First-principles data

ZnO (zinc(II) oxide) (R3m), (11-20) slab, 6.4 Å slab
functional: r2SCAN+D3(BJ)-ATM
E_vac − E_VBM: 6.17 eV
measured: ZnO (P63mc): ionisation energy 8 eV (approximate)

K2CN2 (potassium carbodiimide) (C2/m), (100) slab, 10.9 Å slab
functional: HISS
E_vac − E_VBM: 4.29 eV

CsRb4Br5 (Immm), (100) surface, 9.8 Å film
functional: vdW-DF-cx
E_vac − E_VBM: 5.47 eV

monoclinic cesium trichlorostannate, (001) slab, 23.0 Å slab
functional: DFT-PBEsol
E_vac − E_VBM: 5.80 eV
measured: CsSnCl3 (Pm-3m): ionisation energy 6.44 eV (film, UPS aligned with DFT DOS)